compound & symmetry & system & method & calculated electronic band gap [eV] & experiment \\
\hline
H2CdF4 & C2/m & at 7.5 GPa & r2SCAN meta-GGA & 5.58 & - \\
ZrTiSe$_4$ & C2/m & - & DFT-LDA & 0.00 & - \\
Nb5WCo4 & P4/mmm & +1.5% uniaxial strain along [001] & r2SCAN meta-GGA & 0.00 & - \\
rutile VO2 & P42/mnm & +2.25% shear strain between [110] and [001] & PBEsol+SOC & 0.00 & unstrained VO2 (monoclinic): band gap = 0.7 eV (semiconducting phase below 68 C) \\
Ta$_2$CoB$_2$ & Immm & - & GGA-PBEsol & 0.00 & - \\
MgCdHg$_2$Se$_4$ & P-1 & - & r2SCAN meta-GGA & 1.63 & - \\
Cs$_2$GeF$_2$Br$_2$Cl$_2$ & Fmmm & - & TM & 2.90 & - \\
Al$_3$GaBP$_5$ & Cm & ε_[001] = +1%, uniaxial & HSE06 hybrid DFT & 1.79 & - \\
In3Cd2ZnTa & C2/m & lattice parameters set to VZnCd2In3 values & SOGGA & 0.00 & - \\
Pd3Ni13 & P-6m2 & at 5 GPa & r2SCAN meta-GGA & 0.00 & - \\
Nb$_4$GaC$_2$ & R-3m & ε_[11-20] = +1%, uniaxial & HSE06 hybrid DFT & 0.00 & - \\
Y$_2$Zn$_{17}$ & R-3m & +2.4% equibiaxial strain in (0001), other strain components zero & BEEF-vdW & 0.00 & - \\
Ti$_2$Sb$_2$TeSe & Imm2 & - & r2SCAN+rVV10 & 0.00 & - \\
AgSbH$_6$ & P4/mmm & ordered P4/mmm structure with 33% unlike-atom pairs & HSE06 hybrid DFT & 0.00 & - \\
Ba$_2$BiNbO$_6$ & I4/m & cell parameters taken from Ba$_2$TlNbO$_6$ & optB88-vdW & 2.10 & Ba2BiNbO6 (double perovskite, R-3): band gap = 2.8 eV (film, 300 K, UV-vis-NIR absorption) \\
Cu$_2$CdSiS$_3$Se & Cm & - & vdW-DF3-opt1 & 0.81 & - \\
Cu$_2$CdIn$_2$Se$_5$ & Cm & - & HSE06 hybrid DFT & 0.62 & - \\
VTe$_2$ & P-3m1 & - & rVV10 & 0.00 & - \\
MnAs$_2$O$_6$ & P-31m & magnetic configuration: parallel & AM05+U & 1.91 & - \\
Ca2RuCu3O6 & C2/m & - & PBEsol+DMFT & 0.69 & - \\
MgCdSe2 & Amm2 & +1% biaxial strain in the (100) plane, other dimensions held & GGA-PBEsol & 1.37 & - \\
Sc$_2$Nb$_2$Fe$_2$SiGe$_3$ & Cm & +1.5% equibiaxial strain in (100), other strain components zero & r2SCAN meta-GGA & 0.00 & - \\
LiAlSe2 & I-42d & -0.8% uniaxial strain along [100] & TASK & 4.68 & unstrained LiAlSe2 (Pna21): band gap = 3.6 eV (powder, optical band gap) \\
GdC2 & C2/m & - & HSE06 hybrid DFT & 0.00 & - \\